Calculated properties

* Ti$_{8}$SiGeC$_{4}$S$_{2}$ (space group No. 44), at a pressure of 16 GPa: TPSS N(E) within ~0.4 eV of E$_{F}$ 0.320 states/eV per atom
* cubic perovskite YbKF$_{3}$: HLE17 energy at which optical absorption first reaches 10 per micrometre 9.813 eV, power reflection coefficient at 589 nm 2.489 %, refractive index n (λ = 589 nm) 1.375, absorption index k at 589 nm 0.000, refractive index n (λ = 193 nm) 1.433, absorption index k at 193 nm 0.000
* Al$_{3}$Co$_{4}$Ti (space group No. 139), at a pressure of 3 GPa: r2SCAN meta-GGA (V − V$_{0}$)/V$_{0}$ -1.541 %
* BiInSnTe$_{4}$, isolated sheet, +2% uniaxial strain along the shortest lattice vector: GW (G₀W₀@PBE) computed direct band gap 1.092 eV
* BeAg2SnTe4 (space group P1): r2SCAN-L N(E) within ~0.4 eV of E$_{F}$ 0.210 states/eV per atom
* Ge$_{5}$SnSe$_{4}$Te$_{2}$ (space group No. 25): DFT (PBEsol) ΔH$_{f}$ -0.05 eV atom⁻¹
* CoSr$_{2}$SbO$_{6}$ (space group No. 87), keeping the Sr$_{2}$CoBiO$_{6}$ lattice: DFT (PBEsol) mean nearest-neighbour distance 2.124 Å, Sb-site bond length averaged over the 6 nearest neighbours 2.008 Å
* Yb2Eu2Bi2O (space group I4/mmm), +4.5% biaxial strain in the (001) plane: rMS-RPBEl (remark: 4f moments left out) spin polarisation of the electronic states near the Fermi level 98.74 %, maximum spin magnetic moment on a single atom 6.647 Bohr magnetons
* TiCu2Al (space group Pm-3m): SevenNet-l3i5 (machine-learned potential) incompressibility 119 GPa
* SnZn$_{2}$PbTe$_{4}$ (space group No. 47): PET-OMat-S (machine-learned potential) (remark: without LO-TO splitting) highest Γ-point phonon frequency 129 cm-1
* CeRu2As2 (space group I4/mmm), -1% biaxial strain in the (001) plane: r2SCAN meta-GGA net magnetization 0.13 Bohr magnetons per atom; vs observed: unstrained CeRu2As2 (I4/mmm): saturation moment per atom = 0.234 μB (powder, in a saturating field, along c, 2 K, high-field magnetisation along the easy axis)
* silver indium selenide (AgInSe$_{2}$) (space group No. 40): MACE-MPA-0 (machine-learned potential) atomic volume 29.2 Å^3/atom; vs observed: AgInSe2 (I-42d): volume = 27.00 Å³/atom (diffraction)